LDA gives In<sub>2</sub>NP (space group P-4m2) (remark: without LO-TO splitting) a top zone-centre optical mode of 443 cm⁻¹.
In experiments on unstrained SiC (3C (zinc blende), F-43m), the highest zone-centre phonon is 797.5 cm⁻¹ (292 K, FTIR reflectance). r²SCAN gives 2H-silicon carbide (space group P6<sub>3</sub>mc) (uniaxial strain ∥ [0001]: -1.5%) (remark: without LO-TO splitting) a top zone-centre optical mode of 872 cm⁻¹.
When InAs (P63mc) is measured, the highest zone-centre phonon is 217.2 cm⁻¹ (nanostructure, 78 K, Raman scattering). PET-OMAD-S+D3(BJ) (machine-learned potential) predicts that wurtzite indium arsenide (remark: without LO-TO splitting) has a top zone-centre optical mode of 219 cm⁻¹.
As measured, Si0.5Ge0.5 (diamond-type random alloy, Fd-3m) has a highest zone-centre phonon of 490 cm⁻¹ (film, 300 K, Raman scattering). PET-OMAD-S (machine-learned potential) gives zinc-blende SiGe (space group F-43m) (biaxially strained by -1.5% in the (001) plane) (remark: without LO-TO splitting) a top zone-centre optical mode of 414 cm⁻¹.
SCAN gives L10 titanium aluminide (remark: doubtful: differences from other cells or methods may come from unequal k-meshes, smearings or other settings; without LO-TO splitting) a top zone-centre optical mode of 355 cm⁻¹.
MACE-MPA-0 (machine-learned potential) predicts that PbSiGe2 (space group P-4m2) (remark: without LO-TO splitting) has a top zone-centre optical mode of 275 cm⁻¹.
SevenNet-l3i5 (machine-learned potential) gives In<sub>2</sub>GaAlO<sub>6</sub> (space group R3) (remark: without LO-TO splitting) a top zone-centre optical mode of 638 cm⁻¹.
In the lab, unstrained BP (zinc blende, F-43m) shows a highest zone-centre phonon of 794 cm⁻¹ (300 K, Raman scattering). GFN1-xTB (tight binding) predicts that wurtzite boron phosphide (space group P6<sub>3</sub>mc) (biaxially strained by -1% in the (0001) plane) (remark: without LO-TO splitting) has a top zone-centre optical mode of 807 cm⁻¹.
SevenNet-l3i5 (machine-learned potential) predicts that CrGe<sub>2</sub>Se<sub>3</sub> (space group Immm) (remark: without LO-TO splitting) has a top zone-centre optical mode of 172 cm⁻¹.
MACE-MPA-0 (machine-learned potential) gives a sheet of RuNiCl6 (-1% biaxial strain in its plane) (remark: without LO-TO splitting) a top zone-centre optical mode of 308 cm⁻¹.
GGA-PBE gives wurtzite aluminum phosphide (space group P6<sub>3</sub>mc) (at the lattice parameters of GaP) (remark: without LO-TO splitting) a top zone-centre optical mode of 427 cm⁻¹.
GGA-PBE gives Cd<sub>2</sub>BiCl (space group P-6m2) (remark: without LO-TO splitting) a top zone-centre optical mode of 130 cm⁻¹.